Calculated properties

Cr2ScLiO8 [C2/m] was studied in r²SCAN+U, where its rigidity modulus equals 32 GPa and its E-modulus equals 77 GPa. WNb2B2 [P4/mbm] was studied in r²SCAN, where its rigidity modulus equals 205 GPa and its E-modulus equals 497 GPa. tau-Co21Ta2B6 was studied in r²SCAN, where its rigidity modulus equals 111 GPa and its E-modulus equals 288 GPa. Within GGA-PBEsol, Y3Ge5 [Fdd2] is found to have a rigidity modulus of 51 GPa and an E-modulus of 127 GPa. Within GGA-PBEsol, AlTi4N3 [P63/mmc] is found to have a rigidity modulus of 161 GPa and an E-modulus of 386 GPa. When it is measured, the shear modulus is 127 GPa and the Young's modulus is 310 GPa (polycrystal, 295 K, ultrasonic pulse-echo). Within r²SCAN, MgZr2N [R-3m] is found to have a rigidity modulus of 42 GPa and an E-modulus of 109 GPa. Within r²SCAN, HfSc4N4 [I4/m] is found to have a rigidity modulus of 127 GPa and an E-modulus of 308 GPa. Within r²SCAN, Os2Zr4N [Fd-3m] is found to have a rigidity modulus of 97 GPa and an E-modulus of 252 GPa. Rh3HfB [Pm-3m] was studied in r²SCAN+rVV10, where its rigidity modulus equals 115 GPa and its E-modulus equals 298 GPa. WCl2 [Cmce] was studied in r²SCAN, where its rigidity modulus equals 7 GPa and its E-modulus equals 16 GPa. double perovskite TiZnLa2O6 was studied in r²SCAN, where its rigidity modulus equals 76 GPa and its E-modulus equals 197 GPa. Within r²SCAN, Gd8Lu7RhO24 [P-1] is found to have a rigidity modulus of 73 GPa and an E-modulus of 191 GPa. Within r²SCAN, Nb2CuAl3 [R-3m] is found to have a rigidity modulus of 126 GPa and an E-modulus of 301 GPa. Within r²SCAN+rVV10, ordered Ba0.5Sr0.5O [R-3m] is found to have a rigidity modulus of 47 GPa and an E-modulus of 120 GPa. Within r²SCAN, Nb2Zr2C3 [R-3m] is found to have a rigidity modulus of 142 GPa and an E-modulus of 352 GPa. Within r²SCAN+rVV10, CsBaNbSe4 [P21/m] is found to have a rigidity modulus of 7 GPa and an E-modulus of 17 GPa. Within r²SCAN+rVV10, GdN [Fm-3m] is found to have a rigidity modulus of 116 GPa and an E-modulus of 282 GPa. Al5Ge [Cmmm] was studied in GGA-PBEsol, where its rigidity modulus equals 20 GPa and its E-modulus equals 54 GPa. Within r²SCAN+U, PbLa16Ni7Ir8O48 [P-1] is found to have a rigidity modulus of 53 GPa and an E-modulus of 144 GPa. Within r²SCAN, Ca4ZnIn3 [P4/mmm] is found to have a rigidity modulus of 24 GPa and an E-modulus of 60 GPa. Within r²SCAN, V2ZrN [P4/nmm] is found to have a rigidity modulus of 92 GPa and an E-modulus of 237 GPa. Within r²SCAN, GaPd2Te [Pmc2_1] is found to have a rigidity modulus of 24 GPa and an E-modulus of 67 GPa. Within GGA-PBEsol, Sn5Se7 [C2/m] is found to have a rigidity modulus of 17 GPa and an E-modulus of 46 GPa. Within r²SCAN+rVV10, y-Y2Si2O7 is found to have a rigidity modulus of 63 GPa and an E-modulus of 161 GPa. Experimentally, Y2Si2O7 (C2/m) has a shear modulus of 65 GPa and a Young's modulus of 170 GPa. Within r²SCAN+rVV10, NbZr3O [Pm-3m] is found to have a rigidity modulus of 67 GPa and an E-modulus of 174 GPa. Within r²SCAN+rVV10, CdZn2Se2S [Cmc21] is found to have a rigidity modulus of 24 GPa and an E-modulus of 65 GPa. Within r²SCAN, GaMn3N [Pm-3m] is found to have a rigidity modulus of 68 GPa and an E-modulus of 170 GPa. SnCdAg2Se2S2 [Pc] was studied in r²SCAN+rVV10, where its rigidity modulus equals 12 GPa and its E-modulus equals 34 GPa. Within r²SCAN, Ga3Pt9B4 [P-62c] is found to have a rigidity modulus of 60 GPa and an E-modulus of 164 GPa. Ge4Se9 [Pca2_1] was studied in r²SCAN+rVV10, where its rigidity modulus equals 10 GPa and its E-modulus equals 24 GPa. Bi3Y5 [Pnma] was studied in r²SCAN, where its rigidity modulus equals 33 GPa and its E-modulus equals 83 GPa. BiMg2O6P [Cmcm] was studied in r²SCAN+rVV10, where its rigidity modulus equals 50 GPa and its E-modulus equals 128 GPa.